| formula | symmetry | system | theory | remark | result | experiment |
|---|---|---|---|---|---|---|
| Cd2SSe | P-4m2 | - | HSE03 | - | calculated direct band gap 1.605 eV | - |
| Mg2 O3 Zn1 | No. 164 | biaxially strained by +1.2% in the (0001) plane | PBE | - | calculated band gap E_g 3.3 eV | - |
| Fe1 Mn1 Ni1 | No. 8 | ε_[010] = +0.75%, uniaxial | SevenNet-0 (machine-learned potential) | - | E(ε) − E(0) 0.549 meV/atom; uniaxial stress (+ tensile, − compressive) 2.122 GPa | - |
| LaGe2NbO6 | Amm2 | - | PBE | - | cell volume per atom 17 Å3/atom | - |
| KCrO2 | C2/m | - | PBEsol | - | volumetric mass density 4.380 g/cm^3; mean distance to the closest neighbouring atom 2.164 angstrom; length of lattice vector a 5.201 angstrom; b-axis lattice constant 3.047 angstrom; cell parameter along the c axis 6.151 angstrom; β (conventional cell) 106.8 ° | - |
| 39R-SiC | No. 160 | - | PBEsol | - | calculated band gap E_g 1.7 eV | SiC (4-layer polytype, P63mc): band gap 3.27 eV (optical) |
| CuPt-ordered GaAlAs2 | - | - | LDA (VWN) | - | calculated direct band gap 0.442 eV | - |
| CrGe2S3 | Immm | -2.4% uniaxial strain along [001] | SevenNet-l3i5 (machine-learned potential) | doubtful: it relaxed to a cell whose proportions differ from the given one's by over 8% | E(ε) − E(0) 0.882 meV/atom; uniaxial stress (+ tensile, − compressive) -0.620 GPa | - |
| Cu1 Pt1 | No. 12 | R-3m atomic arrangement | LDA | - | mean density of states in a window of roughly ±0.4 eV centred on E_F 0.476 states/eV per atom | - |
| 1T-SnSe2 | - | - | PET-MAD-S 1.6+D3(BJ) (machine-learned potential) | without LO-TO splitting | ω_max(Γ) 252 cm-1 | - |
| Mg14SiBi | Amm2 | +0.75% biaxial strain in the (001) plane | PET-OMAD-S (machine-learned potential) | - | E(ε) − E(0) 0.536 meV/atom; average in-plane normal stress (+ tensile, − compressive) 0.519 GPa | - |
| CuP2 | P21/c | - | r²SCAN | doubtful | m_h* (harmonic average over directions) 0.414 m_e | - |
| Al1 Co2 Si2 | No. 164 | - | PBEsol | - | cell volume per atom 12 Å3/atom | - |
| Al1 Cu2 Ni1 | No. 166 | - | vdW-DF-cx | - | cell volume per atom 12 Å3/atom | - |
| Al3 Dy2 Fe14 | No. 166 | - | PBE | - | cell volume per atom 14 Å3/atom | - |
| Mo1 S2 Se2 W1 | No. 187 | ε_[1-100] = +0.5%, uniaxial | PBE | - | electron effective mass 0.63 m_e | - |
| Hf1 O6 Sr2 Ti1 | No. 124 | - | PBEsol | - | volumetric mass density 6.492 g/cm^3; mean distance to the closest neighbouring atom 2.106 angstrom; length of lattice vector a 5.598 angstrom; cell parameter along the c axis 8.123 angstrom | - |
| Cd1 Hg1 S1 Se1 | No. 156 | biaxially strained by +2% in the (0001) plane | MACE-MPA-0 (machine-learned potential) | without LO-TO splitting | ω_max(Γ) 216 cm-1 | - |
| Ba1 O6 Ru2 Sr1 | No. 38 | - | MACE-MPA-0 (machine-learned potential) | - | cell volume per atom 13 Å3/atom | - |
| O4 Si1 Ti1 | No. 216 | at 6 GPa | r²SCAN | - | calculated band gap E_g 5.1 eV | - |
| Hg2Nb2O7 | Fd-3m | +0.5% biaxial strain in the (001) plane | MACE-MPA-0 (machine-learned potential) | without LO-TO splitting | ω_max(Γ) 811 cm-1 | - |
| Al1 Au1 O6 Zr2 | No. 25 | at 5 GPa | PET-OMat-S (machine-learned potential) | - | cell volume per atom 13 Å3/atom | - |
| h-TiAl2 | - | biaxially strained by -2.4% in the (001) plane | PBE | - | cell volume per atom 15 Å3/atom | unstrained TiAl2 (Cmmm): volume 16.09 Å³/atom (diffraction) |
| HfNi5 | F-43m | - | PBEsol | - | cell volume per atom 12 Å3/atom | - |
| Hg1 In1 Pt1 | No. 156 | -3.6% biaxial strain in (0001), no Poisson relaxation | LDA | - | mean density of states in a window of roughly ±0.2 eV centred on E_F 0.386 states/eV per atom | - |
| Ge1 S1 | - | two-dimensional structure | HSE06@PBE | - | calculated direct band gap 1.959 eV | - |
| Co2 Fe1 Pt3 | No. 47 | - | MACE-MPA-0 (machine-learned potential) | - | cell volume per atom 14 Å3/atom | - |
| Au1 Bi1 I6 K2 | No. 225 | - | PBEsol | - | formation energy -0.9 eV/atom | - |
| hexagonal WSi2 | - | biaxially strained by -3.6% in the (0001) plane | HSE06 | - | calculated direct band gap 1.156 eV | - |
| Mo3Ag | Pm-3n | - | PET-OMat-S (machine-learned potential) | - | B_0 209 GPa | - |
| Ge1 Na2 O3 | No. 36 | - | GLLB-SC | doubtful | m_h* (harmonic average over directions) 4.314 m_e | - |
| Ba3 Ir1 O9 V2 | No. 194 | - | PBE+U | - | formation energy -2.6 eV/atom | - |